Computed values

When alpha-LiAlO2 in R-3m is calculated with SCAN, the volume per atom is 7.9 Å³/atom. As measured, LiAlO2 (P41212) has a volume of 10.52 Å³/atom (diffraction).

When zinc-blende HfC in F-43m is calculated with GW (G0W0@PBEsol), the calculated smallest valence-to-conduction band gap at the same k-point is 0.652 eV.